Task: estimate the r2SCAN meta-GGA result for MnP4 (space group I4/mmm) (started as Immm) (remark: not the ground state).
Answer: net magnetization 0.49 Bohr magnetons per atom

Q: What does HSE06+D3(BJ)-ATM give for TiAl₂SrO₆ (space group P4/mmm, #123)?
A: The computed Eg is 1.28 eV.

Task: estimate the PET-OMat-S (machine-learned potential) result for LuYO3 (space group P3m1).
Answer: mean atomic volume 13.2 Å^3/atom

Q: What does DFT (PBEsol) give for Al₅NbTi₂ (space group Pmm2, #25) (-3% (100) biaxial strain, out-of-plane dimension fixed)?
A: The mean density of states in a window of roughly ±0.2 eV centred on EF is 0.466 states/eV per atom.

Q: What does revTPSS give for Ga₂AgHf (space group P4/mmm, #123) (+3% (001) biaxial strain, out-of-plane dimension fixed)?
A: The mean density of states in a window of roughly ±0.2 eV centred on EF is 0.344 states/eV per atom and the average vF is 6.864 10⁵ m/s.

Task: estimate the DFT (PBEsol) result for NiCoW₂ (space group P4/mmm, #123) (remark: not the ground state).
Answer: net magnetization 0.08 Bohr magnetons per atom

Task: estimate the PET-MAD-S 1.6+D3(BJ) (machine-learned potential) result for LiBiTeO6 (space group Imma).
Answer: mean atomic volume 15.5 Å^3/atom

Task: estimate the PET-OMAD-S (machine-learned potential) result for ordered Sn₀.₁₂₅Si₀.₈₇₅C (space group R3m, #160).
Answer: mean atomic volume 11.0 Å^3/atom

Q: What does SevenNet-l3i5 (machine-learned potential) give for Co2Ru2GeSi3 (space group Pm) (remark: without LO-TO splitting)?
A: The highest-frequency Γ mode without LO–TO splitting is 420 1/cm.

Q: What does PBE+D3(BJ) give for WNb₃Se₈ (space group Imm2, #44)?
A: The mean atomic volume is 20.8 Å^3/atom.

Q: What does SCAN give for a nanosheet of Bi₂Te₂Se?
A: The conduction-band effective mass is 0.10 m₀.

Task: estimate the DFT (PBE) result for wurtzite SnC.
Answer: frequency of the lowest Γ-point optical mode (negative values denote imaginary frequencies) 97.74 1/cm

Q: What does DFT (PBEsol) give for SnSeN2S (space group I-4m2)?
A: The mean atomic volume is 15.4 Å^3/atom.

Task: estimate the DFT (PBE) result for TiPbO₂Te (space group P4/mmm, #123) (remark: doubtful).
Answer: VRH shear modulus G 35.28 GPa, Young's modulus (Voigt–Reuss–Hill average) 93.12 GPa, c11 178.3 GPa, c12 155.1 GPa, c13 14.12 GPa and c33 124.0 GPa

Task: estimate the HSE06 hybrid DFT result for Zr₂BiKO₆ (space group Pmm2, #25).
Answer: computed Eg 4.57 eV

Task: estimate the revPBE result for Mg2Hg4S5Se (space group P3m1).
Answer: computed Eg 0.18 eV

Q: What does PBE+D3(BJ) give for AlAuI₄ (space group R3̄m, #166)?
A: The lattice parameter a is 4.093 Å, the c-axis length is 38.49 Å, the volumetric mass density is 6.527 g/cm3 and the average nearest-neighbor distance is 2.901 Å.

Task: estimate the MACE-MPA-0 (machine-learned potential) result for Au₃Co₃Ru₂ (space group P4mm, #99) (uniaxially strained by +1% along [100]).
Answer: E(ε) − E(0) 0.488 meV per atom and σ (uniaxial, tension positive) 1.086 GPa

Q: What does GW (G₀W₀@PBE) give for PbCsBr₂I (space group P4/mmm, #123)?
A: The computed min. direct gap is 2.057 eV.

Task: estimate the DFT (PBE) result for WVSi4 (space group Cmmm).
Answer: enthalpy of formation -0.39 eV per atom

Task: estimate the DFT-LDA result for NbAlPb₂O₆ (space group P4/mmm, #123).
Answer: computed min. direct gap 0.742 eV

Task: estimate the SevenNet-l3i5 (machine-learned potential) result for V₃Al₃N₈ (space group Pm, #6).
Answer: mean atomic volume 12.1 Å^3/atom

Q: What does r2SCAN meta-GGA give for GaAlCu₂O₄ (space group P3̄m1, #164)?
A: The mean atomic volume is 10.5 Å^3/atom.

Task: estimate the WC result for Tl₂CO (space group P3m1, #156).
Answer: mean density of states in a window of roughly ±0.2 eV centred on EF 0.211 states/eV per atom and average vF 4.686 10⁵ m/s

Q: What does MACE-MPA-0 (machine-learned potential) give for InScYN₃ (space group I4mm, #107)?
A: The VRH shear modulus G is 93.73 GPa, the Young's modulus (Voigt–Reuss–Hill average) is 231.3 GPa, the c11 is 330.6 GPa, the c12 is 68.30 GPa, the c13 is 101.4 GPa and the c33 is 160.9 GPa.

Q: What does r²SCAN+D3(BJ)-ATM give for K2Sb2Al2O7 (space group P-3m1) (+1.2% shear strain between [1-100] and [0001])?
A: The computed Eg is 3.81 eV.

Q: What does r²SCAN+rVV10 give for ordered Sn₀.₂₅Si₀.₇₅ (space group P3m1, #156) (P = 3 GPa)?
A: The computed Eg is 0.00 eV.

Task: estimate the r²SCAN+rVV10 result for ordered AlP₀.₂₅As₀.₇₅ (space group Amm2, #38).
Answer: directional harmonic mean hole mass ⟨1/mh*⟩⁻¹ 0.286 m₀, VRH shear modulus G 46.23 GPa, Young's modulus (Voigt–Reuss–Hill average) 116.5 GPa, Poisson's ratio (Hill) 0.260 and empirical-model Hv 6.980 GPa

Task: estimate the TPSS result for stishovite (SiO2) (space group P42/mnm).
Answer: computed min. direct gap 5.272 eV
Experiment gives SiO2 (P42/mnm) an optical gap of 8.75 eV (single crystal, 290 K, optical absorption threshold).

Q: What does DFT (PBEsol) give for Al₃Ga₃As₂Sb₄ (space group Cm, #8) ((100) in-plane biaxial strain of -1.6%)?
A: The mean atomic volume is 26.1 Å^3/atom.

Q: What does r2SCAN meta-GGA give for CsFeV2O7 (space group P2/c)?
A: The net magnetization is 0.00 Bohr magnetons per atom.

Q: What does DFT (PBEsol) give for VMg₄N₄ (space group P4̄3m, #215) (spins antiparallel between neighbouring (110) planes)?
A: The volumetric mass density is 3.113 g/cm3 and the average nearest-neighbor distance is 2.043 Å.